First-principles data

r2SCAN run on Fe5Ge (P-3m1), point defect H_i finished: binding energy of one added H atom = -0.38 eV, volume that one added H atom takes up = 2.1 Å³, change of the cell's net moment with one H atom added = -0.34 μB, net moment lost on adding one H atom = 0.34 μB
r2SCAN run on Sr5Sn2Bi (I4/mcm), (102) face finished: surface energy = 0.61 J/m²
r2SCAN run on ReTeSe (P-1) finished: formation energy = -0.30 eV per atom
HSE06 run on Cs3NaTe4 (Immm) finished: computed least direct gap = 1.47 eV, computed band gap with spin-orbit coupling = 0.83 eV
LDA run on Nb10C7 (C2/m) finished: magnetic moment = 0.00 μB per atom
r2SCAN run on ZrNbTc (I4mm) finished: formation energy = -0.30 eV per atom
r2SCAN+rVV10 run on Na3GdI6 (P2_1/c) finished: bulk modulus = 17 GPa
r2SCAN run on Pt31RhS32 (Immm) finished: formation energy = -0.54 eV per atom
r2SCAN+U run on Cu2Mn3O8 (C2/m), point defect V_O⁰ finished: change of the net moment by a vacancy = 2 μB
r2SCAN run on ZrTi4N6 (C2/m) finished: magnetic moment = 0.00 μB per atom
r2SCAN run on nickeline (NiAs) (P6_3/mmc) finished: density = 7.87 g/cm³, energy above competing phases = 8 meV/atom, cohesive energy = 4.05 eV/atom, states at Fermi level = 0.46 per eV per atom; vs experiment: density 7.78 g/cm³ (nickeline, specific gravity)
HSE06 run on hexagonal perovskite Ba5Nb4O15 finished: volume = 14.3 Å³ per atom; vs experiment: volume 14.28 Å³/atom (298 K, diffraction)
r2SCAN run on InTi3N2 (P6_3/mmc), (0001) face, slab: large finished: adsorption energy of F by r2SCAN = -1.85 eV
r2SCAN run on HfIr (P2_1/m), (11-1) face finished: work function = 4.18 eV
r2SCAN run on Li24CoNb7O28 (P1) finished: volume = 9.8 Å³ per atom
r2SCAN+rVV10 run on HfTi3N2 (Amm2) finished: formation energy = -1.46 eV per atom
r2SCAN run on Ca2GaSnN (P2_1/m) finished: formation energy = -0.78 eV per atom
r2SCAN+rVV10 run on CuMgGaTe3 (Cm) finished: volume = 29.0 Å³ per atom
r2SCAN run on MnPt5 (Cmmm) finished: largest atomic moment = 4.09 μB, magnetisation = 0.67 T, size of the spin polarisation at Fermi level = 23 %, lead of parallel spins over the best other order = 5 meV per magnetic atom
r2SCAN run on NdFe12B6 (R-3m) finished: density = 7.25 g/cm³, states at Fermi level = 0.58 per eV per atom
the study of a defect (r2SCAN, against HSE06's band edges) run on Zn2SnSiP4 (I-4), point defect Ag_Zn finished: defect's formation energy in mid-gap, under the growth that favours it = 0.48 eV, defect's formation energy in mid-gap on its cheapest site, under the growth that favours it = 0.48 eV
r2SCAN run on Cu2ZnSiTeS3 (Cm), (001) face (remark: may be polar) finished: surface energy = 0.94 J/m²
PBEsol against the same mixture relaxed again run on TiGeSi (Cmcm), compare: mixture finished: energy in PBEsol above the mixture of its competing phases = -23 meV per atom
r2SCAN run on NiRhSb6 (C2/m) finished: bulk modulus = 87 GPa